Calculated properties

CuGaOS (P21/c), (001) surface, 14.7 Å film by r2SCAN => calculated min. direct gap 1.018 eV
K2CaSn2S4(010) surface (C2/m), t_film = 8.1 Å by N12-SX => calculated min. direct gap 2.023 eV
GaAl3P3As(11-20) surface (P3m1), t_film = 9.7 Å by PBEsol => calculated min. direct gap 1.757 eV
MgHgS2, (010) film, about 9 Å thick (on the ordered crystal's own axes), with Pb for the outermost Hg by HISS+SOC => calculated min. direct gap 2.675 eV
Ca4AuAgN2(010) surface (Amm2), t_film = 7.0 Å by HSE06 => calculated min. direct gap 0.217 eV
CaZrP2 (R3m), (11-20) surface, 9.4 Å film by HSE06 => calculated min. direct gap 0.222 eV
CeH2P2O6 (P-3m1), 2D form, 1L nanosheet by r2SCAN+D4 => calculated min. direct gap 1.717 eV
CsKS (P4/nmm) by HSEsol => calculated min. direct gap 3.147 eV, directionally averaged hole effective mass (harmonic mean) 1.766 mₑ
Y2ScAlO6(11-20) surface (R-3), t_film = 10.9 Å by HSE03 => calculated min. direct gap 5.015 eV
YInGaN3, slab cut parallel to the (100) plane, roughly 11 angstroms thick, using the ordered phase's crystallographic axes by HSE06 => calculated min. direct gap 2.556 eV
ordered In0.8Ga0.2As(100) surface (I-4), t_film = 9.5 Å by HISS => calculated min. direct gap 1.502 eV [expt.: In0.8Ga0.2As (alloy, zinc blende, F-43m): band gap 0.52 eV (film, 300 K, photoluminescence)]
CaCdPH (P6_3mc) by LDA => calculated min. direct gap 1.210 eV
Sr2Au2PAs(11-20) surface (P-6m2), t_film = 4.4 Å by TASK => calculated min. direct gap 1.472 eV
RbAg2Cl3(100) surface (Immm), t_film = 8.5 Å by HSE06 => calculated min. direct gap 3.888 eV
Mg3BN3 (magnesium boron nitride) (P4/mmm), (110) face, t_film = 8.7 Å by HSE06 => calculated min. direct gap 2.020 eV
BaAu2SiSe4 (I222) by PBEsol => calculated min. direct gap 0.612 eV